Computed values

1. orthorhombic CaTiO3 (Imma, no. 74): r²SCAN+D3(BJ) V/N 11.1 Å³ per atom [experiment: CaTiO3 (Pnma): volume 11.17 Å³/atom (298 K, diffraction)]
2. cubic ZrS2 (Fd-3m, no. 227): DFT-LDA V/N 22.0 Å³ per atom
3. monoclinic MgCu2SiSeTe3 (Cm, no. 8): HSE06 hybrid DFT E_form -0.47 eV per atom
4. trigonal Mn6N (P-31m, no. 162), +1.6% biaxial strain in the (0001) plane: WC calculated band gap 0.00 eV
5. AuIn2SbTe2 (I-4m2): PET-OMAD-S (machine-learned potential) c44 11.19 GPa, ν (Hill average) 0.388, vL (polycrystal) 3.017 km s⁻¹, shear sound speed (polycrystalline) 1.289 km s⁻¹, θD from elastic constants 134.7 K
6. orthorhombic MgZr3N (Pmmm, no. 47), at 12 GPa: OFR2 mean density of states in a window of roughly ±0.2 eV centred on EF 0.596 states/eV per atom
7. trigonal MgYIr2Ga2 (P-3m1, no. 164): DFT (PBEsol) V/N 17.2 Å³ per atom
8. cubic Mg2AuAs (Fm-3m, no. 225): MACE-MPA-0 (machine-learned potential) G_VRH 9.04 GPa, modulus of elasticity (Hill average) 25.97 GPa, c11 84.04 GPa, c12 60.20 GPa, c44 7.50 GPa, ν (Hill average) 0.436
9. tetragonal AgY2ScC (P4/mmm, no. 123): DFT-LDA calculated band gap 0.00 eV
10. monoclinic CaGeTe2 (Pm, no. 6): optB86b-vdW E_form -0.90 eV per atom
11. tetragonal PdNi2Tl (P4/mmm, no. 123): DFT (PBEsol) E_form 0.08 eV per atom
12. tetragonal Ti2HfBi (P4/mmm, no. 123): DFT (PBEsol) mean density of states in a window of roughly ±0.2 eV centred on EF 1.176 states/eV per atom, mean carrier speed at the Fermi energy 2.260 10⁵ m/s, G_VRH 53.70 GPa, modulus of elasticity (Hill average) 139.0 GPa, c11 152.2 GPa, c12 109.8 GPa
13. triclinic Cs2Na2ZrS3Se (P1, no. 1): DFT (PBEsol) static k value 6.4
14. monoclinic Zn2GeSeS3 (Cm, no. 8): GW (G₀W₀@PBEsol) calculated Eg (direct) 3.333 eV
15. tetragonal PH4Br (P4/nmm, no. 129), +1.5% shear strain between [100] and [001]: HSE06+D3 (remark: without LO-TO splitting) highest optical phonon frequency at Γ 2497 cm⁻¹
16. NiBiIn4 (P4/mmm): DFT-LDA E_form 0.01 eV per atom